Calculated properties

CuBiSCl2 (Cmcm), under uniaxial strain of -3% in the [010] direction
functional: PBEsol
remark: doubtful: it relaxed to a cell whose proportions differ from the given one's by over 8%
mean atomic volume: 20.7 Å³ per atom
measured: unstrained CuBiSCl2 (Cmcm): volume = 21.81 Å³/atom (diffraction)

LaRu4P12 (Im-3), under uniaxial strain of -0.5% in the [001] direction
functional: r2SCAN+D3(BJ)-ATM
mean atomic volume: 15.4 Å³ per atom

MnP-type nickel monosilicide (Pnma)
functional: r2SCAN
mean atomic volume: 11.9 Å³ per atom
measured: volume = 12.09 Å³/atom (diffraction)

ordered AlAs0.5Sb0.5 (P-4m2)
functional: PBEsol
remark: doubtful
mean atomic volume: 25.9 Å³ per atom

Ga4PAsSb2 (Cm)
functional: PBEsol
mean atomic volume: 24.7 Å³ per atom

AlB5P6 (Amm2), P = 6 GPa
functional: rev-vdW-DF2
mean atomic volume: 14.8 Å³ per atom

HfCoNiSi2 (I-4m2), under uniaxial strain of -3% in the [001] direction
functional: PBE
mean atomic volume: 13.4 Å³ per atom

B2NAs (P-6m2)
functional: rev-vdW-DF2
mean atomic volume: 13.5 Å³ per atom

In (indium) (R-3m)
functional: PBEsol
mean atomic volume: 25.7 Å³ per atom
measured: In (I4/mmm): volume = 26.02 Å³/atom (diffraction)

BaSrHfPbO6 (Pmm2)
functional: vdW-DF2
mean atomic volume: 16.4 Å³ per atom

TiSiO4 (titanium orthosilicate) (P-3m1)
functional: RPBE
mean atomic volume: 20.9 Å³ per atom

Cu3Bi (Fm-3m)
functional: RPBE
mean atomic volume: 17.2 Å³ per atom

K2TaNbO6 (Fm-3m), P = 2.5 GPa
functional: PET-OMAD-S (machine-learned potential)
mean atomic volume: 12.5 Å³ per atom

GaAlBAs3 (P3m1)
functional: PBE
mean atomic volume: 20.3 Å³ per atom

ScRuGe (P-62m)
functional: r2SCAN
mean atomic volume: 16.2 Å³ per atom

SnZr2GeO8 (Pmm2)
functional: PBEsol
mean atomic volume: 10.9 Å³ per atom

ScInN2 (R-3m), -3% uniaxial strain along [0001]
functional: r2SCAN
mean atomic volume: 11.8 Å³ per atom

CoCu2Al6 (I4/mmm), at 3 GPa
functional: LDA
mean atomic volume: 14.6 Å³ per atom

AlBNP (R3m)
functional: PET-MAD-S 1.6 (machine-learned potential)
mean atomic volume: 11.3 Å³ per atom

Hf2TaNbN4 (P-6m2)
functional: r2SCAN
mean atomic volume: 11.0 Å³ per atom

RuGe2 (Cmce)
functional: PBEsol
mean atomic volume: 16.0 Å³ per atom

Ni (nickel)
functional: PBE
mean atomic volume: 10.9 Å³ per atom
measured: volume = 10.94 Å³/atom (293 K, diffraction)

MgCdPb2O4 (P4mm)
functional: rev-vdW-DF2
mean atomic volume: 16.4 Å³ per atom

Fe2PtPd (P4/mmm), biaxially strained by -1% in the (100) plane
functional: optB86b-vdW
mean atomic volume: 13.4 Å³ per atom